Calculated properties

Crystal  Space group  System  experiment  Theory  Remark  Result
intermetallic LiPt  P6̄m2  -  a = 2.728, c = 4.226 Å (diffraction)  GGA-PBEsol  -  lattice constant a 2.714 Å; density 12.47 g/cm³; mean distance to the nearest neighbour 2.626 Å
InGaSe₃ (indium gallium selenide)  R32  -  -  MACE-MPA-0 (machine-learned potential)  without LO-TO splitting  highest zone-center phonon frequency 192 cm-1
intermetallic PdAuSn₈  C222  under uniaxial strain of -1.5% in the [010] direction  -  LDA  -  density of states within about 0.2 eV of the Fermi level 0.366 states/eV per atom; energy relative to the unstrained cell 1.201 meV/atom; uniaxial stress, positive in tension -1.071 GPa
intermetallic HfAg  P4/nmm  -  -  GGA-PBEsol  without LO-TO splitting  highest zone-center phonon frequency 166 cm-1
CsBa2PI2  P-6m2  -  -  LDA  -  hole mass (harmonic mean over directions) 2.325 m_e
MnTaN₂ (manganese tantalum nitride)  P6̄m2  -  -  PET-OMat-S (machine-learned potential)  not the ground state  lowest optical phonon at the zone centre (negative if imaginary) -193.8 cm⁻¹
C14 W₂Ni₃Si  -  under uniaxial strain of -0.5% in the [0001] direction  -  GGA-PBE  -  density of states within about 0.4 eV of the Fermi level 0.943 states/eV per atom; energy relative to the unstrained cell 0.450 meV/atom; uniaxial stress, positive in tension -2.040 GPa
MgZnPI  -  ultrathin sheet, in-plane uniaxial ε = +3%, ⊥ shortest lattice translation  -  LDA  doubtful  electron affinity 2.50 eV
intermetallic Gd₂CoGa₄Al₄  P4/mmm  sheared by +2.4% between the [110] and [001] axes  -  GGA-PBE  -  net magnetic moment 1.25 μB/atom
TiSnTe₄ (titanium tin telluride)  P2/m  under uniaxial strain of +1% in the [010] direction  -  PBE+D3(BJ)  -  lattice constant a 6.154 Å; lattice constant b 3.868 Å; lattice constant c 7.261 Å; density 6.512 g/cm³; mean distance to the nearest neighbour 2.794 Å; shortest distance from Ti to its first shell of neighbours 2.747 Å
CdZn₂S₂Se  Imm2  in the MgZn₂S₂Se lattice  -  GGA-PBEsol  -  lowest optical phonon at the zone centre (negative if imaginary) 53.30 cm⁻¹
Hg₂Mg₂S₃Se  P3m1  -  -  PET-OMat-S (machine-learned potential)  -  formation energy -0.74 eV/atom
Pb₂SiSe₄  P2₁/c  -  -  GGA-PBEsol  doubtful: the result may have an error that comes from the set-up or the analysis  mean electron effective mass 0.54 m_e
HfSSe  C2/m  at 3 GPa  -  PBE+D3(BJ)  without LO-TO splitting  highest zone-center phonon frequency 319 cm-1
Sn₂SSe  R3̄m  -  -  GGA-PBE  -  volume 26.3 Å³/atom
GeSSe  P3m1  -1.6% biaxial strain in the (0001) plane  -  SevenNet-l3i5+D3(BJ) (machine-learned potential)  -  lowest optical phonon at the zone centre (negative if imaginary) 134.4 cm⁻¹
InCu₃O₂ (indium copper oxide)  Cmme  -  -  r²SCAN  -  density of states within about 0.4 eV of the Fermi level 0.200 states/eV per atom
Ga3Al3Sb2N4  Cm  -  -  PET-OMat-S (machine-learned potential)  -  formation energy -0.40 eV/atom
Y₃Sc₂InP₆ (yttrium scandium indium phosphide)  P3m1  -  -  PET-OMAD-S (machine-learned potential)  without LO-TO splitting  highest zone-center phonon frequency 336 cm-1
Ge7Sn  P3m1  -  -  GGA-PBE  -  lowest optical phonon at the zone centre (negative if imaginary) 40.37 cm⁻¹
platinum ditelluride  P3̄m1  -  -  PBE+D3(BJ)  doubtful  mean Fermi velocity 5.708 10⁵ m/s
PbHgSSe  P4/mmm  -  -  PET-OMat-S (machine-learned potential)  -  formation energy -0.26 eV/atom
LiPN2  I-42d  -1% biaxial strain in the (001) plane  -  GGA-PBE  -  lowest optical phonon at the zone centre (negative if imaginary) 326.6 cm⁻¹
W₂S₃Se  -  ultrathin sheet, strained +2% along both in-plane axes  -  MS2  doubtful  electron affinity 4.45 eV
HfTi3Si4  P21/m  -1.5% uniaxial strain along [100]  -  MACE-MPA-0 (machine-learned potential)  -  volume 15.3 Å³/atom
YSc3InN5  R3m  -  -  PET-OMat-S (machine-learned potential)  -  volume 12.4 Å³/atom
HfSiC2  P63mc  -  -  GGA-PBE  -  volume 13.4 Å³/atom
GaAlP₂ (gallium aluminum phosphide)  P3m1  -  -  AM05  -  volume 20.3 Å³/atom
Ga3PAs2  Cm  -1% uniaxial strain along [010]  -  GFN1-xTB (tight binding)  -  energy relative to the unstrained cell 0.590 meV/atom; uniaxial stress, positive in tension -0.846 GPa
MgZn₂O₃ (magnesium zinc oxide)  Cm  -0.8% equibiaxial strain in (001)  MgZn2O3 (alloy, P63mc): band gap = 3.99 eV (film, optical transmission)  LDA  -  calculated smallest direct gap 1.473 eV
AlNbO4  Pbcn  -1.2% biaxial strain in the (001) plane  -  GGA-PBEsol  doubtful  hole mass (harmonic mean over directions) 1.450 m_e
TaVS₅ (tantalum vanadium sulfide)  P2/m  at 4 GPa  -  PET-OMAD-S (machine-learned potential)  -  volume 18.3 Å³/atom